First-principles data

formula	symmetry	case	functional	result	experimental value
CuAu3	Pm-3m	-	WC	lowest optical phonon at the zone centre (negative if imaginary) 95.29 cm⁻¹	-
Li6GeWS8	P-42m	-	PET-MAD-S 1.6 (machine-learned potential)	elastic constant C11 25.32 GPa; elastic constant C12 2.77 GPa; elastic constant C13 2.55 GPa; elastic constant C33 25.32 GPa; elastic constant C44 1.97 GPa	-
GeTiO4	Cmmm	-	LDA+U	volume 10 Å³ per atom	-
FePd	R-3m	-3% (0001) biaxial strain, out-of-plane dimension fixed	MEAM (force field)	energy relative to the unstrained cell 39.79 meV/atom; mean in-plane stress, positive in tension -17.12 GPa	-
HfTi4Al2N7	R3m	-	GGA-PBE	volume 10 Å³ per atom	-
W2S3Te	Imm2	+0.8% biaxial strain in the (010) plane	MACE-MPA-0+D3(BJ) (machine-learned potential)	energy relative to the unstrained cell 1.709 meV/atom; mean in-plane stress, positive in tension 1.732 GPa	-
ZrMoN2	P-6	-	SevenNet-l3i5 (machine-learned potential)	lowest optical phonon at the zone centre (negative if imaginary) 71.51 cm⁻¹	-
Al2CS	P3m1	-	MACE-MPA-0 (machine-learned potential)	shear modulus (Hill average) 55.71 GPa; Young's modulus (Hill average) 142.3 GPa; elastic constant C11 234.5 GPa; elastic constant C12 96.00 GPa; elastic constant C13 33.06 GPa; elastic constant C33 185.6 GPa	-
PtGe	Pm-3m	-	PET-OMat-S (machine-learned potential)	volume 16 Å³ per atom	PtGe (Pnma): volume = 16.08 Å³/atom (diffraction)
Na2Tl3MnF9	Pmc21	-	r2SCAN meta-GGA	net moment 0.2 μB per atom	-
CoPtGeSi	P2_1	-	AM05	density of states within about 0.2 eV of the Fermi level 0.529 states/eV per atom	-
MgZn4O5	R3m	-	GGA-PBE	mean electron mass 0.18 electron masses	-